LAK gives LiCdH2 (P4/mmm) an atomic volume of 13 A^3/atom.

In experiments on CaMgSi (Pnma), a = 7.482, b = 4.432, c = 8.313 Å (on the paper's own axes). PBE predicts that calcium magnesium silicide (Pnma) (under uniaxial strain of +2.4% in the [001] direction) has a length of lattice vector a of 7.446 Å, a cell length b of 4.408 Å, a cell parameter along the c axis of 8.494 Å, a crystallographic density Dx of 2.203 g cm⁻³, an average nearest-neighbour interatomic distance of 2.879 Å and a minimum first-shell distance around Si of 2.756 Å.

PBE predicts that InScN2 (P-4m2) (lattice fixed to that of InGaN2) has a calculated min. direct gap of 2.220 eV.

PBEsol gives FeB-type zirconium monosilicide (biaxially strained by -2.4% in the (001) plane, cell otherwise fixed) an average nearest-neighbour interatomic distance of 2.538 Å, a minimum first-shell distance around Si of 2.412 Å and a maximum distance from Si to its first-shell neighbors of 2.860 Å.

Experiment gives unstrained SiC (F-43m) a volume of 10.35 Å³/atom (diffraction). MACE-MPA-0 (machine-learned potential) predicts that beta-carborundum (under uniaxial strain of -1% in the [001] direction) has an atomic volume of 11 A^3/atom.

LDA gives Sn5CdO6 (Pmm2) (remark: doubtful) a density of states within about 0.4 eV of the Fermi energy of 0.131 states/eV per atom.

r²SCAN predicts that Pb3CdSn2S6 (Cmmm) (+0.75% biaxial strain in the (100) plane) has a length of lattice vector a of 5.863 Å, a cell length b of 17.54 Å, a cell parameter along the c axis of 5.918 Å, a crystallographic density Dx of 6.350 g cm⁻³, an average nearest-neighbour interatomic distance of 2.816 Å and a minimum first-shell distance around Pb of 2.866 Å.

LDA (VWN) gives WAsF (P-6m2) (lattice fixed to that of WPF) a density of states within about 0.2 eV of the Fermi energy of 0.854 states/eV per atom.

PBEsol predicts that Mn2Fe3 (Fmmm) (biaxially strained by -3.6% in the (001) plane, cell otherwise fixed) has an average nearest-neighbour interatomic distance of 2.303 Å, a minimum first-shell distance around Fe of 2.303 Å and a maximum distance from Fe to its first-shell neighbors of 2.392 Å.

SevenNet-0 (machine-learned potential) predicts that zinc-blende InP (F-43m) (-4.5% biaxial strain in the (001) plane, other dimensions held) has an E_strain of 47.88 meV/atom and an average in-plane normal stress (+ tensile, − compressive) of -7.009 GPa.

PBEsol gives HfTi3O8 (P-4m2) ((100) in-plane biaxial strain of -1%) a cell parameter along the c axis of 9.695 Å, a crystallographic density Dx of 5.276 g cm⁻³, an average nearest-neighbour interatomic distance of 1.948 Å, a minimum first-shell distance around Hf of 1.982 Å, a maximum distance from Hf to its first-shell neighbors of 2.164 Å and a (100) out-of-plane strain of 0.786 %.

r²SCAN predicts that CsCu3S2 (C2/m) has a ΔEf of -0.6 eV atom⁻¹.

MACE-MPA-0 (machine-learned potential) predicts that Mg2Pb3As3 (P4mm) has a lowest optical-branch frequency at the BZ center (negative for an imaginary mode) of 23.12 1/cm.

PET-OMat-S (machine-learned potential) predicts that In2NP (P-6m2) (remark: doubtful: it includes the strain energy of another functional's geometry) has a ΔEf of 0.7 eV atom⁻¹.

PET-OMat-S (machine-learned potential) gives pyrochlore Y2Hf2O7 (Fd-3m) (-0.5% uniaxial strain along [110]) an E_strain of 0.251 meV/atom and a uniaxial stress (+ tensile, − compressive) of -1.238 GPa.

r²SCAN gives cubic LaCoO3 (Pm-3m) (at 10 GPa) (remark: doubtful) a maximum site-projected spin moment of 0.001 Bohr magnetons.